First-principles data

monoclinic Zn6Se5Te (Cm), neutral vacancy on the zinc sublattice (site 5 of 6), 36-atom simulation cell, with respect to the elemental phases by DFT (PBEsol) → defect formation energy 2.87 eV
monoclinic Zr2Ru3NiSiGe2 (Pm) by PET-OMat-S (machine-learned potential) → incompressibility 173 GPa
tetragonal TaCu2Al (P4/mmm) by r2SCAN meta-GGA → unit cell dimension a 2.867 Å, c lattice constant 6.691 Å, density ρ 10.12 g/cm^3, mean nearest-neighbour (NN) spacing 2.575 Å, closest atom–atom distance 2.518 Å
tetragonal BaMgO2 (P4/nmm), (100) slab, 11.8 Å thin film by rigid-ion Morse (force field) → γ_surf 1.05 J/m^2
MgAg3, (0001) film, about 7 Å thick, with Zn for the outermost Ag by DFT (PBEsol) → calculated bandgap 0.00 eV
3R-NbSe2 by r2SCAN+D3(BJ) → cell volume per atom 22.0 A^3/atom; vs experiment: volume = 21.62 Å³/atom (diffraction)
tetragonal Cs2NiH4 (I4/mmm) by HSE06 hybrid DFT → calculated bandgap 2.78 eV
monoclinic As2S5 (C2/c), iodine-for-sulfur substitution (site 2 of 3), 1-in-20 replacement by r2SCAN+D3(BJ) → calculated max. energy gap near E_F 1.112 eV, calculated gap between the highest occupied and lowest unoccupied levels 0.145 eV; vs experiment: undoped As2S5 (amorphous): optical gap = 2.2 eV (optical absorption edge)
monoclinic MgGa2GeO6 (C2/c) by HSEsol → calculated lowest direct bandgap 4.018 eV
trigonal Cs2NaMnH6 (P-3m1), (11-20) slab, 6.2 Å thin film by r2SCAN+rVV10 → largest atomic spin magnetic moment 1.707 Bohr magnetons
orthorhombic CdZn3Se2Te2 (Amm2) by PET-OMat-S+D3(BJ) (machine-learned potential) → VRH shear modulus G 20.06 GPa, modulus of elasticity (Hill average) 53.18 GPa, Hill-averaged Poisson ratio 0.326
RhPtNiAl3 (P4mm), neutral Rh vacancy, 24-atom cell, from the pure elements by DFT (PBEsol) (remark: doubtful) → defect formation energy 2.19 eV